DFT results

AgAu2Cu [Fm-3m] was studied in PET-OMat-S (machine-learned potential), where its C11 equals 115.1 GPa, its C12 equals 127.5 GPa and its C44 equals 39.33 GPa.

AgNa7O4 [R-3m] was studied in DFT-PBEsol (remark: doubtful), where its hole effective mass m_h* harmonically averaged over directions equals 4.180 mₑ.

Within DFT-PBE, ordered MnGa0.5Al0.5 [Pmmm] (ferromagnetic) is found to have a mean atomic volume of 13.4 Å³/atom.

Ag4Au [R-3m] was studied in DFT-PBEsol, where its mean density of states in a window of roughly ±0.2 eV centred on E_F equals 0.258 states/eV per atom.

CoIn2Ni [P4/mmm] (-2.4% (001) biaxial strain, out-of-plane dimension fixed) was studied in DFT-PBEsol (remark: without LO-TO splitting), where its highest Γ-point phonon frequency equals 219 cm^-1.

HfNbO8Ti2 [Cmm2] was studied in SevenNet-0 (machine-learned potential), where its VRH shear modulus G equals 80.42 GPa, its polycrystalline Young's modulus (Hill) equals 212.6 GPa, its Poisson's ratio (Voigt–Reuss–Hill average) equals 0.322, its longitudinal wave velocity of the polycrystalline aggregate equals 7.214 km s⁻¹, its polycrystalline shear wave velocity equals 3.696 km s⁻¹ and its Θ_D (elastic) equals 543.9 K.

ordered W0.75Mo0.25SSe [Pm] ([010] axis strained uniaxially by -1.5%) was studied in GFN1-xTB (tight binding), where its mean atomic volume equals 17.8 Å³/atom.

Within PBEsol+D3(BJ), ordered CdS0.25Se0.25Te0.5 [P-42m] (remark: doubtful: it includes the strain energy of another functional's geometry) is found to have a formation enthalpy of -0.38 eV atom⁻¹.

Within DFT-PBEsol, infinite-layer CaCuO2 is found to have a formation enthalpy of -1.88 eV atom⁻¹.

Within DFT-PBEsol, Ge2Se3Sn [P-3m1] (+2% (0001) biaxial strain) is found to have a length of lattice vector a of 4.099 Å, a unit-cell parameter c of 9.705 Å, a density of 5.888 g/cm³, a mean distance to the closest neighbouring atom of 2.845 Å, a smallest first-neighbour distance of tin of 2.959 Å and a longest Sn bond length in the first coordination shell of 2.959 Å.

Within revPBE, wurtzite InP ([0001] axis strained uniaxially by +3%) is found to have a ΔE vs. the undeformed cell of 7.686 meV per atom and a σ (uniaxial, tension positive) of 2.952 GPa.

Within SCAN, ordered Hf0.5Zr0.5N [Pmmn] (+1% (001) biaxial strain) (remark: doubtful) is found to have a mean density of states in a window of roughly ±0.2 eV centred on E_F of 0.264 states/eV per atom.

Within SCAN, HfN3TiZr [P3m1] is found to have a mean density of states in a window of roughly ±0.2 eV centred on E_F of 0.332 states/eV per atom.

ZrN [P63/mmc] (-0.75% uniaxial strain along [11-20]) was studied in DFT-PBEsol (remark: doubtful), where its average Fermi velocity equals 4.810 10⁵ m/s.

FeGe2LiO6 [C2/c] was studied in DFT-r2SCAN, where its max. atomic spin moment m_s equals 4.160 μB. In the lab, FeGe2LiO6 (P21/c) shows an ordered moment of 4.48 μB (for Fe, at 1.5 K, by neutron diffraction).

Within mBJ, O3ScY [R3c] (-2.25% strain along [0001], no Poisson relaxation) is found to have a conduction-band effective mass of 2.97 mₑ.